DFT results

compound & space group & case & theory & remark & result & experimental value \\
\hline
Ga$_{6}$Te$_{3}$Se$_{2}$S & - & 2D sheet & r2SCAN & doubtful: the cell and its end members may not have kept one structure & energy of mixing from Ga2TeSe and Ga2TeS as such sheets -1.843 meV/atom & - \\
TiAl$_{2}$ & No. 63 & neutral V$_{\mathrm{Al}}$ (next to 6 Al and 6 Ti), 36 atoms/cell & PBEsol & - & mean outward shift of the defect site's first shell of neighbours -0.005 Å; largest shift of a host atom 0.029 Å & - \\
Sr$_{2}$HfSnO$_{6}$ & No. 12 & - & PBEsol & - & lattice constant a 9.916 Å; lattice constant b 5.737 Å; lattice constant c 5.766 Å & - \\
Au$_{2}$ZnSiO$_{4}$ & No. 164 & neutral V$_{\mathrm{O}}$ (3-fold site), 32 atoms per supercell, pure elements as reference & PBE+D3 & doubtful: it includes the strain energy of another functional's geometry & formation energy 6.2 eV & - \\
CdGeBr$_{4}$Cl$_{2}$ & - & 2D sheet & PBEsol & - & mean distance to the nearest neighbour 2.448 Å; height between the outermost atoms 3.008 Å; lattice constant a 6.475 Å; lattice constant b 11.48 Å; mean distance from Br to its 2 nearest neighbours 2.609 Å; mean distance from Cl to its 2 nearest neighbours 2.487 Å & - \\
CdMgSSe & No. 160 & (11$\bar{2}$0)-oriented surface, film thickness 4.2 Å & PBEsol & - & surface energy 0.4 J/m² & - \\
PtTe & No. 166 & - & PBEsol & - & density of states within about 0.2 eV of the Fermi level 0.467 states/eV per atom; mean Fermi velocity 8.024 10⁵ m/s & - \\
VWCo2Si2 & Pmc21 & Ni substituting for Co (12-fold site), 25% Ni & r2SCAN+SOC & - & density of states within about 0.4 eV of the Fermi level 0.656 states/eV per atom & - \\
Ga$_{2}$TeSe & No. 186 & 2D sheet, 2L & HSE06@PBE & - & theoretical band gap 1.6 eV & GaTe0.5Se0.5 (alloy, monoclinic, C2/m): band gap = 1.8 eV (nanostructure, photoluminescence) \\
Co$_{2}$NiSi$_{6}$ & No. 164 & Ge$_{\mathrm{Si}}$ (next to 4 Co), 1 out of 24 & LDA & doubtful: it includes the strain energy of another functional's geometry & substitution energy 0.7 eV & - \\
1T-HfS2 & P-3m1 & sheet, 3 layers & LDA & - & hole mass (harmonic mean over directions) 0.252 m_e & - \\
Cu$_{2}$O & No. 224 & (111)-oriented surface, film thickness 10.0 Å & PBE & - & theoretical smallest direct gap 0.494 eV & bulk Cu2O (cuprite, Pn-3m): band gap = 2.0 eV \\
NiTeSe & No. 156 & (11$\bar{2}$0)-oriented surface, film thickness 9.3 Å & PBEsol & - & density of states within about 0.2 eV of the Fermi level 0.529 states/eV per atom & - \\
LiNiP & No. 129 & (100)-oriented surface, film thickness 7.5 Å & PBE & - & mean distance to the nearest neighbour 2.317 Å; distance between the film's outermost nuclei 5.867 Å; shortest distance between two atoms 2.133 Å & - \\
PtNiSi$_{2}$ & No. 99 & neutral V$_{\mathrm{Si}}$ (next to 4 Ni, 2 Pt and 4 Si), 32 atoms per supercell, pure elements as reference & MACE-MPA-0 (machine-learned potential) & - & formation energy 1.2 eV & - \\
MgBe$_{3}$O$_{4}$ & No. 156 & - & SevenNet-l3i5 (machine-learned potential) & - & formation energy -2.6 eV per atom & - \\
HfZrCrN$_{3}$ & No. 107 & - & PET-OMat-S (machine-learned potential) & - & elastic constant C44 99.29 GPa; Poisson's ratio (Hill average) 0.266; longitudinal speed of sound in a polycrystal 6.671 km/s; transverse speed of sound in a polycrystal 3.764 km/s; elastic Debye temperature 558.5 K & - \\
TiIrSi & No. 62 & - & PET-MAD-S 1.6 (machine-learned potential) & - & volume 14 Å³ per atom & - \\
ZrWTe$_{8}$ & No. 89 & - & PBE & - & lattice constant a 6.607 Å; lattice constant c 7.029 Å; density 7.013 g/cm³; mean distance to the nearest neighbour 2.874 Å; shortest distance between two atoms 2.862 Å & - \\
Ga2SeS & R3m & - & PBE+D3(BJ) & - & lattice constant a 3.694 Å; lattice constant c 23.41 Å; density 4.512 g/cm³; mean distance to the nearest neighbour 2.418 Å; mean spacing of the layers 7.802 Å & - \\
Sb$_{2}$S$_{3}$ & No. 62 & 2D sheet, 2L & PBE+D3(BJ) & - & cleavage energy 0.6 J/m² & - \\
WSiGe & No. 59 & Re$_{\mathrm{W}}$ (next to 6 Ge and 4 Si), 1 out of 8 & PET-OMat-S (machine-learned potential) & - & substitution energy 0.1 eV & - \\
L10 NiZn & P4/mmm & (110) surface, 7.7 Å film & LDA & - & surface energy 2.6 J/m² & - \\
Al$_{3}$InGa$_{2}$P$_{3}$As$_{3}$ & No. 8 & - & PET-MAD-S 1.6 (machine-learned potential) & - & volume 22 Å³ per atom & - \\